Calculated properties

Within r²SCAN, TiSnO4 (space group I-4m2) is found to have a mean on-site force constant Φii of Ti of 323 N/m, a mean on-site force constant Φii of Sn of 458 N/m and a mean on-site force constant Φii of O of 229 N/m. Na3Ca3AlSb4 (space group P63mc) was studied in r2SCAN+rVV10 and r2SCAN, where its effective e33 along the optimum direction equals 0.59 C m⁻², its maximum longitudinal piezoelectric coefficient d33* equals 14.7 pC/N, its maximum piezoelectric strain constant in shear equals 16.4 pC/N, its magnitude of the hydrostatic piezoelectric coefficient dh equals 2.2 pC/N, its max. longitudinal piezo voltage constant g equals 95.1 mV m/N and its highest electromechanical coupling constant K² (thickness mode) equals 4.1 %. Ca2B2O5 (space group P212121) (at 600 K) was studied in r²SCAN, where its a-axis phonon thermal conductivity κph equals 2.3 W/(m K), its lattice thermal conductivity along [010] equals 1.9 W/(m K) and its κ_lat (c axis) equals 1.7 W/(m K). Within r²SCAN, fluorite ThO2 (temp. 300 K) is found to have a frequency at 50% cumulative lattice thermal conductivity for 100 nm grains of 125 cm-1 and a frequency at 90% cumulative lattice thermal conductivity for 100 nm grains of 349 cm-1. InZr3F15 (space group R-3c) (at 300 K) was studied in r²SCAN, where its a-axis κph within one 100 nm crystallite equals 2.2 W/(m K), its grain-interior phonon thermal conductivity parallel to b at 100 nm grain size equals 2.2 W/(m K) and its phonon thermal conductivity in the c direction inside one 100 nm grain equals 3.0 W/(m K). Ga2AuCuO4 (space group P-6m2) (temp. 600 K) was studied in r²SCAN, where its size of cubic forces relative to harmonic forces in per cent for classical thermal motion equals 23, its 100 × τ_4ph⁻¹/τ_total⁻¹ for heat-carrying modes equals 15 and its Wigner coherence term as a percentage of total κL equals 4. Within r2SCAN+rVV10, AlAgBa2S4 (space group P2_1/c) is found to have a square root of the per-axis mean-square displacement (MSD) of Ag at 0 K of 0.050 Å, a square root of the per-axis mean-square displacement (MSD) of Ba at 0 K of 0.042 Å, a square root of the per-axis mean-square displacement (MSD) of Al at 0 K of 0.051 Å and a square root of the per-axis mean-square displacement (MSD) of S at 0 K of 0.057 Å. Within r2SCAN + spin-orbit coupling, electrons in AgMg2GaSe4 (space group I-42m) is found to have a Seebeck coefficient (1e+18 cm⁻³ doping, 900 K) of -421 μV/K, a Seebeck coefficient (1e+19 cm⁻³ doping, 900 K) of -230 μV/K and a Seebeck coefficient (1e+20 cm⁻³ doping, 900 K) of -86 μV/K. Within r²SCAN, Sm2O2Te (space group I4/mmm) is found to have a mean LO phonon frequency ωLO of 33 meV. Hole-type charge carriers in ordered Mg0.75Zn0.25O (space group Pm-3m) was studied in r2SCAN + spin-orbit coupling, where its Seebeck coefficient (1e+18 cm⁻³ doping, 600 K) equals 747 μV/K, its Seebeck coefficient (1e+19 cm⁻³ doping, 600 K) equals 549 μV/K, its Seebeck coefficient (1e+20 cm⁻³ doping, 600 K) equals 350 μV/K and its Seebeck coefficient (1e+21 cm⁻³ doping, 600 K) equals 153 μV/K. BiIn2Te (space group R-3m) was studied in PBEsol + spin-orbit coupling, where its resistivity temperature coefficient α at 300 K equals 0.34 % per K, its ρ(77 K) equals 6.9 μΩ·cm, its electrical resistivity ρ at 300 K of a 8 nm wire oriented along the most favourable of the three axes equals 47 μΩ·cm, its current-weighted electron mean free path at 300 K equals 5.5 nm, its Drude scattering time τ at 300 K equals 5.1 fs and its κe (Wiedemann–Franz, 300 K) equals 24 W/(m K). SnS (space group Cmc21) was studied in r2SCAN and r2SCAN+rVV10, where its optical dielectric constant equals 12.0, its ionic contribution to the dielectric constant equals 16.8, its n equals 3.46, its birefringence δ equals 0.164, its normal-incidence reflectance below the band gap equals 0.304 and its electronic polarizability volume equals 9.26 Å³ per formula unit. In the lab, SnS (Pnma) shows an electronic permittivity of 19 (single crystal, along b, 300 K, oscillator fit to polarised far-infrared reflectivity). In the lab, SnS (orthorhombic) shows a refractive index of 3.6 (single crystal, infrared, extrapolated to zero wavelength, excluding lattice and free-carrier parts, infrared reflection). Within PBEsol+U, AgTeO4 (space group P2_1/c) is found to have a static dielectric constant of 20.1. Within r²SCAN, RuDySr2O6 (space group P2_1/c) (temp. 600 K) is found to have a frequency at 50% cumulative lattice thermal conductivity for 100 nm grains of 63 cm-1 and a frequency at 90% cumulative lattice thermal conductivity for 100 nm grains of 210 cm-1. SnCa (space group Cmcm) was studied in PBEsol + spin-orbit coupling, where its root mean square electron velocity on the Fermi surface equals 0.43 ×10⁶ m/s, its logarithmic average phonon frequency ω_log equals 11 meV, its ħω̄_2 equals 14 meV, its EPC constant λ × second moment of the phonon energy ⟨ω²⟩ equals 79 meV², its median phonon energy weighted by α²F(ω)/ω equals 9.9 meV and its maximum phonon energy equals 23 meV. Within r²SCAN, GaZn2AgS4 (space group I-42m) is found to have an Ag c-axis RMS displacement at 298 K of 0.149 Å, an rms displacement of Ag perpendicular to c at 298 K of 0.140 Å, a Zn c-axis RMS displacement at 298 K of 0.112 Å, an rms displacement of Zn perpendicular to c at 298 K of 0.109 Å, a Ga c-axis RMS displacement at 298 K of 0.090 Å and an rms displacement of Ga perpendicular to c at 298 K of 0.096 Å.